Calculated properties

Compound	Space group	System	Method	Remark	Atomic volume [A^3/atom]	experiment
Au8Pd	I4/mmm, tetragonal	-	DFT-PBEsol	-	16.7	-
CrNb6	C2/m, monoclinic	under biaxial strain of +2% in the (010) plane	DFT (r2SCAN)	-	17.3	-
PbGeAs2	I-42d, tetragonal	-	DFT (r2SCAN)	-	26.5	-
CuRuCo5	I4mm, tetragonal	-	SevenNet-0 (machine-learned potential)	-	11.6	-
Co2PtNb	Amm2, orthorhombic	-	DFT (r2SCAN)	doubtful	13.5	-
YPd	Cmcm	-	DFT (r2SCAN)	-	22.4	-
Ga6NP5	P3m1, trigonal	-	DFT (r2SCAN)	-	18.7	-
AlB2-type titanium diboride	P6/mmm, hexagonal	-	DFT (LDA)	-	8.2	volume 8.59 Å³/atom (diffraction)